Computed values

Task: estimate the HSE result for Na6MgCl8 (Fm-3m).
Answer: lattice contribution to the a-axis thermal conductivity at 300 K (HSE06 + BTE) 1.22 W/mK, lattice thermal conductivity along the b axis at 300 K from the Boltzmann transport equation with HSE06 1.22 W/mK, BTE-predicted c-direction phonon thermal conductivity κph at 300 K in HSE06 1.22 W/mK, phonon mean free path at 50% cumulative lattice thermal conductivity at 300 K (BTE, HSE06) 7.0 nm, Tr(κL)/3 of the isotope-pure crystal at 300 K from the phonon Boltzmann equation with HSE06 1.22 W/mK and 4ph share of the total scattering rate of heat-carrying phonons at 300 K (HSE06 phonon BTE) 15.5 %

Task: estimate the HSE result for LaCrSbO6 (Cc) (remark: without scattering by spins).
Answer: lattice contribution to the a-axis thermal conductivity at 300 K (HSE06 + BTE) 4.62 W/mK, lattice thermal conductivity along the b axis at 300 K from the Boltzmann transport equation with HSE06 4.38 W/mK, BTE-predicted c-direction phonon thermal conductivity κph at 300 K in HSE06 3.76 W/mK, Tr(κL)/3 of the isotope-pure crystal at 300 K from the phonon Boltzmann equation with HSE06 4.26 W/mK and largest eigenvalue of the κl tensor at 300 K (HSE06 + BTE) 4.62 W/mK

Q: What does HSE give for thortveitite-type Y2Si2O7?
A: The lattice contribution to the a-axis thermal conductivity at 300 K (HSE06 + BTE) is 11.57 W/mK, the lattice thermal conductivity along the b axis at 300 K from the Boltzmann transport equation with HSE06 is 7.36 W/mK, the BTE-predicted c-direction phonon thermal conductivity κph at 300 K in HSE06 is 9.15 W/mK, the phonon mean free path at 50% cumulative lattice thermal conductivity at 300 K (BTE, HSE06) is 52.4 nm, the Tr(κL)/3 of the isotope-pure crystal at 300 K from the phonon Boltzmann equation with HSE06 is 9.37 W/mK and the 4ph share of the total scattering rate of heat-carrying phonons at 300 K (HSE06 phonon BTE) is 13.0 %.
Experiment gives it a thermal conductivity of 6.3 W/(m K) (polycrystal, 295 K, steady-state thermoreflectance).

Task: estimate the HSE result for LuMoO4 (C2/c) (remark: without scattering by spins).
Answer: lattice contribution to the a-axis thermal conductivity at 300 K (HSE06 + BTE) 5.53 W/mK, lattice thermal conductivity along the b axis at 300 K from the Boltzmann transport equation with HSE06 4.42 W/mK, BTE-predicted c-direction phonon thermal conductivity κph at 300 K in HSE06 5.69 W/mK, Tr(κL)/3 of the isotope-pure crystal at 300 K from the phonon Boltzmann equation with HSE06 5.26 W/mK and largest eigenvalue of the κl tensor at 300 K (HSE06 + BTE) 5.77 W/mK

Task: estimate the HSE result for Al2GeTe (I-42d).
Answer: lattice contribution to the a-axis thermal conductivity at 300 K (HSE06 + BTE) 23.01 W/mK, lattice thermal conductivity along the b axis at 300 K from the Boltzmann transport equation with HSE06 23.01 W/mK, BTE-predicted c-direction phonon thermal conductivity κph at 300 K in HSE06 21.37 W/mK, phonon mean free path at 50% cumulative lattice thermal conductivity at 300 K (BTE, HSE06) 377.3 nm, Tr(κL)/3 of the isotope-pure crystal at 300 K from the phonon Boltzmann equation with HSE06 23.68 W/mK and 4ph share of the total scattering rate of heat-carrying phonons at 300 K (HSE06 phonon BTE) 9.2 %

Task: estimate the HSE result for Cu3MgV4O14 (P1) (remark: without scattering by spins).
Answer: lattice contribution to the a-axis thermal conductivity at 300 K (HSE06 + BTE) 1.86 W/mK, lattice thermal conductivity along the b axis at 300 K from the Boltzmann transport equation with HSE06 1.74 W/mK, BTE-predicted c-direction phonon thermal conductivity κph at 300 K in HSE06 2.49 W/mK, Tr(κL)/3 of the isotope-pure crystal at 300 K from the phonon Boltzmann equation with HSE06 1.93 W/mK and largest eigenvalue of the κl tensor at 300 K (HSE06 + BTE) 2.51 W/mK

Task: estimate the HSE result for Cd2P3Cl (C2/c).
Answer: lattice contribution to the a-axis thermal conductivity at 300 K (HSE06 + BTE) 2.60 W/mK, lattice thermal conductivity along the b axis at 300 K from the Boltzmann transport equation with HSE06 1.82 W/mK, BTE-predicted c-direction phonon thermal conductivity κph at 300 K in HSE06 2.88 W/mK, phonon mean free path at 50% cumulative lattice thermal conductivity at 300 K (BTE, HSE06) 53.5 nm, Tr(κL)/3 of the isotope-pure crystal at 300 K from the phonon Boltzmann equation with HSE06 2.41 W/mK and 4ph share of the total scattering rate of heat-carrying phonons at 300 K (HSE06 phonon BTE) 20.9 %

Q: What does HSE give for Cd2GeO4 (Imma)?
A: The lattice contribution to the a-axis thermal conductivity at 300 K (HSE06 + BTE) is 5.30 W/mK, the lattice thermal conductivity along the b axis at 300 K from the Boltzmann transport equation with HSE06 is 5.87 W/mK, the BTE-predicted c-direction phonon thermal conductivity κph at 300 K in HSE06 is 6.51 W/mK, the phonon mean free path at 50% cumulative lattice thermal conductivity at 300 K (BTE, HSE06) is 54.4 nm, the Tr(κL)/3 of the isotope-pure crystal at 300 K from the phonon Boltzmann equation with HSE06 is 5.95 W/mK and the 4ph share of the total scattering rate of heat-carrying phonons at 300 K (HSE06 phonon BTE) is 6.0 %.

Task: estimate the HSE result for Cu2In2Se3S (C2).
Answer: lattice contribution to the a-axis thermal conductivity at 300 K (HSE06 + BTE) 5.94 W/mK, lattice thermal conductivity along the b axis at 300 K from the Boltzmann transport equation with HSE06 5.44 W/mK, BTE-predicted c-direction phonon thermal conductivity κph at 300 K in HSE06 5.29 W/mK, phonon mean free path at 50% cumulative lattice thermal conductivity at 300 K (BTE, HSE06) 214.5 nm, Tr(κL)/3 of the isotope-pure crystal at 300 K from the phonon Boltzmann equation with HSE06 5.62 W/mK and 4ph share of the total scattering rate of heat-carrying phonons at 300 K (HSE06 phonon BTE) 16.2 %

Q: What does HSE give for In2SnSe (I-42d) (remark: without scattering by electrons, k-mesh untested)?
A: The lattice contribution to the a-axis thermal conductivity at 300 K (HSE06 + BTE) is 3.92 W/mK, the lattice thermal conductivity along the b axis at 300 K from the Boltzmann transport equation with HSE06 is 3.92 W/mK, the BTE-predicted c-direction phonon thermal conductivity κph at 300 K in HSE06 is 3.64 W/mK, the Tr(κL)/3 of the isotope-pure crystal at 300 K from the phonon Boltzmann equation with HSE06 is 3.85 W/mK and the largest eigenvalue of the κl tensor at 300 K (HSE06 + BTE) is 3.92 W/mK.

Q: What does HSE give for ordered CdSnAs1.5P0.5 (C2) (remark: k-mesh untested)?
A: The lattice contribution to the a-axis thermal conductivity at 300 K (HSE06 + BTE) is 9.85 W/mK, the lattice thermal conductivity along the b axis at 300 K from the Boltzmann transport equation with HSE06 is 10.05 W/mK, the BTE-predicted c-direction phonon thermal conductivity κph at 300 K in HSE06 is 9.11 W/mK, the Tr(κL)/3 of the isotope-pure crystal at 300 K from the phonon Boltzmann equation with HSE06 is 9.83 W/mK and the largest eigenvalue of the κl tensor at 300 K (HSE06 + BTE) is 10.05 W/mK.

Q: What does HSE give for ZnHfN2 (P3m1)?
A: The lattice contribution to the a-axis thermal conductivity at 300 K (HSE06 + BTE) is 10.59 W/mK, the lattice thermal conductivity along the b axis at 300 K from the Boltzmann transport equation with HSE06 is 10.59 W/mK, the BTE-predicted c-direction phonon thermal conductivity κph at 300 K in HSE06 is 9.11 W/mK, the phonon mean free path at 50% cumulative lattice thermal conductivity at 300 K (BTE, HSE06) is 40.5 nm, the Tr(κL)/3 of the isotope-pure crystal at 300 K from the phonon Boltzmann equation with HSE06 is 10.24 W/mK and the 4ph share of the total scattering rate of heat-carrying phonons at 300 K (HSE06 phonon BTE) is 8.1 %.

Task: estimate the HSE result for Mg2OS (Pmmn).
Answer: lattice contribution to the a-axis thermal conductivity at 300 K (HSE06 + BTE) 7.48 W/mK, lattice thermal conductivity along the b axis at 300 K from the Boltzmann transport equation with HSE06 11.15 W/mK, BTE-predicted c-direction phonon thermal conductivity κph at 300 K in HSE06 5.89 W/mK, phonon mean free path at 50% cumulative lattice thermal conductivity at 300 K (BTE, HSE06) 10.1 nm, Tr(κL)/3 of the isotope-pure crystal at 300 K from the phonon Boltzmann equation with HSE06 8.39 W/mK and 4ph share of the total scattering rate of heat-carrying phonons at 300 K (HSE06 phonon BTE) 13.7 %

Task: estimate the HSE result for Lu2TeO6 (P42/mnm).
Answer: lattice contribution to the a-axis thermal conductivity at 300 K (HSE06 + BTE) 14.87 W/mK, lattice thermal conductivity along the b axis at 300 K from the Boltzmann transport equation with HSE06 14.87 W/mK, BTE-predicted c-direction phonon thermal conductivity κph at 300 K in HSE06 13.89 W/mK, phonon mean free path at 50% cumulative lattice thermal conductivity at 300 K (BTE, HSE06) 80.6 nm, Tr(κL)/3 of the isotope-pure crystal at 300 K from the phonon Boltzmann equation with HSE06 14.61 W/mK and 4ph share of the total scattering rate of heat-carrying phonons at 300 K (HSE06 phonon BTE) 4.1 %

Q: What does HSE give for ZnSiAsP (I212121)?
A: The lattice contribution to the a-axis thermal conductivity at 300 K (HSE06 + BTE) is 20.29 W/mK, the lattice thermal conductivity along the b axis at 300 K from the Boltzmann transport equation with HSE06 is 19.92 W/mK, the BTE-predicted c-direction phonon thermal conductivity κph at 300 K in HSE06 is 19.27 W/mK, the phonon mean free path at 50% cumulative lattice thermal conductivity at 300 K (BTE, HSE06) is 343.5 nm, the Tr(κL)/3 of the isotope-pure crystal at 300 K from the phonon Boltzmann equation with HSE06 is 20.49 W/mK and the 4ph share of the total scattering rate of heat-carrying phonons at 300 K (HSE06 phonon BTE) is 6.5 %.

Task: estimate the HSE result for stannite Cu2ZnSiTe4.
Answer: lattice contribution to the a-axis thermal conductivity at 300 K (HSE06 + BTE) 7.75 W/mK, lattice thermal conductivity along the b axis at 300 K from the Boltzmann transport equation with HSE06 7.75 W/mK, BTE-predicted c-direction phonon thermal conductivity κph at 300 K in HSE06 6.10 W/mK, phonon mean free path at 50% cumulative lattice thermal conductivity at 300 K (BTE, HSE06) 127.0 nm, Tr(κL)/3 of the isotope-pure crystal at 300 K from the phonon Boltzmann equation with HSE06 7.37 W/mK and 4ph share of the total scattering rate of heat-carrying phonons at 300 K (HSE06 phonon BTE) 15.1 %